First-principles data

[PBE+D3] hexagonal close-packed Lu: elastic tensor component C33 = 102 GPa, elastic tensor component C44 = 33.9 GPa, elastic tensor component C66 = 34.6 GPa; vs experiment: C33 = 80.86 GPa (single crystal, ultrasonic), C44 = 26.8 GPa (single crystal), C66 = 28.5 GPa (hcp, single crystal, 147.4 K)